Calculated properties

Q: What does r2SCAN+rVV10 give for In4As3Se (Pm-3m)?
A: The volume is 22.9 Å³/atom.

Task: estimate the HSE06 result for Na2ZnSiO4 (Pc).
Answer: volume 12.6 Å³/atom
In the lab, it shows a volume of 12.51 Å³/atom (diffraction).

Task: estimate the HSE06 result for half-Heusler LiMgSb.
Answer: volume 24.3 Å³/atom

Q: What does r2SCAN give for RbPO2NH (R-3)?
A: The volume is 14.3 Å³/atom.

Task: estimate the r2SCAN result for Cd3(PO4)2 (P21/c).
Answer: volume 13.3 Å³/atom
Measurements on Cd3(PO4)2 (Cmce) find a volume of 12.59 Å³/atom (diffraction).

Task: estimate the PBEsol result for Ti4Zn3Ga (Pmmm).
Answer: volume 14.9 Å³/atom

Q: What does r2SCAN+rVV10 give for Ga2TeSe (R3m)?
A: The volume is 27.5 Å³/atom.

Task: estimate the r2SCAN result for Ho2Ni2Si (C2/c).
Answer: volume 17.3 Å³/atom

Task: estimate the r2SCAN result for Hf2TiNbO (P4/mmm) (no spin).
Answer: volume 16.6 Å³/atom

Task: estimate the r2SCAN+rVV10 result for MnRhBi3 (Cmmm).
Answer: volume 25.0 Å³/atom

Task: estimate the HSE06 result for DyNbO4 (I41/a).
Answer: volume 12.3 Å³/atom

Task: estimate the HSE06 result for NdGa3(BO3)4 (R32).
Answer: volume 9.8 Å³/atom
Measurements on it find a volume of 9.77 Å³/atom (diffraction).

Q: What does r2SCAN+rVV10 give for Na2MgSnS4 (I-4)?
A: The volume is 24.8 Å³/atom.

Task: estimate the r2SCAN result for Sr3Pd2Zn2P4 (P-3m1).
Answer: volume 21.4 Å³/atom

Task: estimate the r2SCAN result for NiCuSb2 (P-3m1).
Answer: volume 18.3 Å³/atom
Experimentally, it has a volume of 18.26 Å³/atom (diffraction).

Q: What does r2SCAN give for Dy2Fe14Al3 (R3m)?
A: The volume is 14.1 Å³/atom.

Q: What does r2SCAN give for Na2Sn(C2O4)2 (C2/c)?
A: The volume is 12.6 Å³/atom.
Measurements on it find a volume of 12.73 Å³/atom (diffraction).

Q: What does r2SCAN give for Sr3Ga2O6 (P1)?
A: The volume is 16.2 Å³/atom.

Q: What does r2SCAN+rVV10 give for K3Ag4Te4 (Pbam)?
A: The volume is 30.7 Å³/atom.

Q: What does r2SCAN give for La2Ta2O7Cl2 (C2/m)?
A: The volume is 15.1 Å³/atom.

Task: estimate the r2SCAN result for HfIrCu (Cmcm).
Answer: volume 16.0 Å³/atom

Q: What does r2SCAN give for CaAu6Al4 (P-6m2)?
A: The volume is 18.1 Å³/atom.

Q: What does HSE06 give for La3SbO3 (C2/m)?
A: The volume is 22.1 Å³/atom.
When it is measured, the volume is 22.02 Å³/atom (293 K, diffraction).

Task: estimate the r2SCAN+U result for La2ZnNiO6 (R-3).
Answer: volume 11.5 Å³/atom